Simulation summary

| Formula | Symmetry | System | Method | Remark | Result | experiment |
|---|---|---|---|---|---|---|
| AsCsP2Zn4 | P4/mmm, no. 123 | - | HSE06 | - | calculated widest gap near the Fermi level 0.937 eV; calculated gap between filled and empty levels 0.937 eV | - |
| MgTiF6 | R-3 | - | DD-r2SCANH | - | calculated widest gap near the Fermi level 10.67 eV; calculated gap between filled and empty levels 10.67 eV | - |
| BaCu2Si | P63/mmc, no. 194 | (11-20) face, d_slab = 10.3 Å | HSE06 | doubtful | density of states within about 0.2 eV of the Fermi level 0.194 states/eV per atom | - |
| HfO3Pb | P21/m, no. 11 | - | HSEsol | - | calculated band gap 3.34 eV | HfO3Pb (perovskite, Pbam): band gap 3.4 eV (optical measurement) |